Computed values

We ran DFT-r2SCAN on La2FeGa10 (No. 139) and found that its formation energy is -0.46 eV per atom.

When Ti8NiAg3 (No. 123) is calculated with DFT-r2SCAN, the bulk modulus is 127 GPa.

When NaO3 (No. 44) is calculated with DFT-HSE06, the calculated least direct gap is 3.46 eV.

When Y3Cu2Si4 (No. 12) is calculated with DFT-r2SCAN, the formation energy is -0.79 eV per atom.

We ran DFT-r2SCAN on La6CoIrSn2 (No. 12) and found that its interband ε2 (3 eV) is 14 and its interband ε2 (5 eV) is 7.0.

We ran DFT-r2SCAN on La2Pd4AlSn (No. 164) and found that its states at Fermi level with spin-orbit coupling is 0.59 per eV per atom.

When Gd2O3 (C2/m) is measured, the optical gap is 5.1 eV (roughly, at an unstated temperature, by electron energy-loss spectroscopy, on a thinned polycrystal). We ran DFT-HSE06 on hexagonal Gd2O3 (P-3m1) and found that its calculated least direct gap is 5.85 eV.

We ran DFT-r2SCAN on CaMn3Ge2 (P63/mmc) and found that its site moments (Ge) is -0.10 μB.

When Rb3Mn2Cl9 (No. 15) is calculated with r²SCAN+U+rVV10, the mean Bader basin volume (Rb) is 27.2 Å³, the mean Bader basin volume (Mn) is 9.6 Å³ and the mean Bader basin volume (Cl) is 29.6 Å³.

We ran DFT-r2SCAN on AgVF6 (No. 166) and found that its formation energy is -2.53 eV per atom.

We ran r²SCAN+U+rVV10 on Ca2MnSnCl8 (No. 10) and found that its mean spins with what they induce (Mn) is 5 μB.

We ran r²SCAN+rVV10 shifted to the HSE06 gap on C13H13NO2S (P-1) and found that its refractive index at long wavelengths is 1.82, its electronic permittivity is 3.32, its refractive index at 589 nm is 1.90, its birefringence at long wavelengths is 0.538, its birefringence at 589 nm is 0.657 and its Abbe number is 13.